Q: What does r2SCAN+rVV10 give for C8N4S2 [Imm2]?
A: The average volume per atom is 17.5 Å³ per atom.

Task: estimate the HSE06 result for O₂Sr [Pa3̄].
Answer: average volume per atom 15.9 Å³ per atom
Experiment gives O2Sr (I4/mmm) a volume of 13.76 Å³/atom (diffraction).

Q: What does r2SCAN+rVV10 give for Cs2C7N10 [P1]?
A: The average volume per atom is 14.6 Å³ per atom.

Q: What does GGA-PBE give for YOsC [P42/mmc]?
A: The average volume per atom is 16.6 Å³ per atom.

Task: estimate the r²SCAN result for Pb2Th5O11F2 [Imm2].
Answer: average volume per atom 16.2 Å³ per atom

Task: estimate the r²SCAN result for AuCsO₅Te [C2/m].
Answer: average volume per atom 28.3 Å³ per atom

Q: What does HSE06+D3 give for BiISe [R3m]?
A: The average volume per atom is 32.9 Å³ per atom.
In experiments on BiISe (Pnma), the volume is 32.34 Å³/atom (293 K, diffraction).

Task: estimate the GGA-PBE result for BCPSi [R3m].
Answer: average volume per atom 11.2 Å³ per atom

Q: What does r2SCAN+rVV10 give for AgAu₄Cs₂Rb₃ [R3̄m]?
A: The average volume per atom is 35.0 Å³ per atom.

Q: What does GGA-PBE give for Os₄UY₃ [Im3̄m]?
A: The average volume per atom is 19.7 Å³ per atom.

Task: estimate the r²SCAN result for AuLiMgSn [F4̄3m].
Answer: average volume per atom 18.7 Å³ per atom
When it is measured, the volume is 16.89 Å³/atom (diffraction).

Q: What does GGA-PBE give for Hf2Bi [I4/mmm]?
A: The average volume per atom is 24.1 Å³ per atom.

Task: estimate the r2SCAN+rVV10 result for Se10I2 [C2].
Answer: average volume per atom 29.2 Å³ per atom

Task: estimate the r2SCAN+rVV10 result for As₃CsO₆ [P3̄m1].
Answer: average volume per atom 18.3 Å³ per atom

Q: What does r²SCAN give for CNbTa [P3m1]?
A: The average volume per atom is 14.0 Å³ per atom.

Task: estimate the r2SCAN+rVV10 result for Na2CaAs [P4/nmm].
Answer: average volume per atom 26.8 Å³ per atom